| formula | space group | case | method | remark | effective mass of electrons [m_0] | lab value |
|---|---|---|---|---|---|---|
| ordered Mg₀.₅Cd₀.₅Te | P3m1 | (0001) biaxial strain, ε = -1.5% | WC | - | 0.11 | - |
| gamma-Si3N4 | Fd-3m | +0.75% biaxial strain in the (001) plane | r2SCAN+D3(BJ) | - | 0.38 | Si3N4 (amorphous): electron mass = 0.5 m_e (film, approximate value) |
| Ga₄AlBN₆ | P3m1 | - | rev-vdW-DF2 | - | 0.26 | - |
| GaInSiGeO₇ | P1 | - | DFT (PBE) | - | 0.30 | - |
| cubic perovskite LAO | - | - | r2SCAN meta-GGA | - | 0.55 | - |
| molybdenum disulphide | - | two-dimensional crystal, +1% uniaxial strain along the shortest lattice vector | non-SCC DFTB+LJ (tight binding) | - | 0.59 | - |
| ordered AlSb₀.₅As₀.₅ | Ima2 | - | DFT (PBEsol) | - | 0.12 | - |
| SrSn₆N₈ | Imm2 | - | r2SCAN meta-GGA | - | 0.49 | - |
| sodium lanthanum titanate | I4̄2m | - | DFT (PBEsol) | doubtful | 0.70 | - |
| Ge4SSe3 | Pm | +0.5% uniaxial strain along [001] | DFT-LDA | - | 0.24 | - |
| orthorhombic zinc silicon nitride | Pna2₁ | under 10 GPa pressure | DFT-LDA | - | 0.38 | - |
| Na2CdSe2O6 | R-3m | - | DFT (PBEsol) | - | 0.66 | - |
| ordered Sc₀.₄In₀.₂Al₀.₄N | C2/m | - | DFT (PBE) | - | 0.55 | - |
| ordered In₀.₅Ga₀.₅Se | R3m | - | rev-vdW-DF2 | doubtful: the gap is so narrow that the bands may be inverted | 0.06 | - |
| ordered CdTe₀.₅Se₀.₅ | P4̄m2 | (110) biaxial strain, ε = -3.6% | r2SCAN meta-GGA | - | 0.09 | - |
| cubic SrTiO3 | Pm-3m | - | PBE+U | - | 0.59 | electron mass = 1.8 mₑ (roughly, a density-of-states mass, at light doping, below 9 K, from the electronic specific heat, on Nb-doped single crystals) |
| ordered In₀.₅Ga₁.₅BN₃ | P3m1 | - | DFT (PBEsol) | - | 0.31 | - |
| GaYN₂ | P4̄m2 | - | DFT (PBE) | - | 0.22 | - |
| BaSr2Ti3O9 | P4/mmm | +3% uniaxial strain along [110], other dimensions held | LAK | - | 0.65 | - |
| ordered In₀.₇₅Ga₀.₂₅AlO₃ | R3 | - | DFT (PBE) | - | 0.30 | - |
| CdZnTe2 | P-4m2 | - | DFT (PBEsol) | - | 0.07 | - |
| sodium selenite | P321 | (0001) biaxial strain, ε = +1.5% | DFT (PBEsol) | - | 1.15 | - |
| K₆ZnSe₄ | P6₃mc | (0001) biaxial strain, ε∥ = +1.5%, ε⊥ = 0 | DFT (PBE) | - | 0.28 | - |
| KI | Pm-3m | +2.4% biaxial strain in the (110) plane | DFT (PBEsol) | - | 0.28 | unstrained KI (phase not stated): electron mass = 0.536 m_e (polaron mass, at 5 K or lower, cyclotron resonance) |
| ordered LiTa₀.₅Nb₀.₅O₃ | R3̄ | -1.2% uniaxial deformation along [0001] | DFT-LDA | - | 0.59 | - |
| Tl₂SrPbI₆ | C2/m | (001) biaxial strain, ε = -3% | DFT (PBEsol) | - | 0.30 | - |
| PZO | Pm3̄m | constrained to the PbTiO₃ lattice | DFT (PBE) | - | 0.26 | - |
| tungsten disulfide | P6₃/mmc | - | GFN1-xTB (tight binding) | doubtful | 0.87 | - |
| InGaN2 | Cm | +5.4% shear strain between [100] and [010] | DFT (PBEsol) | - | 0.06 | - |
| AlB₄N₅ | Cm | - | DFT-LDA | - | 0.86 | - |
| potassium metasilicate | C2/c | - | mBJ | - | 0.72 | - |
| ordered Sn₀.₂₅Ge₀.₇₅O₂ | Pmmm | - | DFT-LDA | - | 0.16 | - |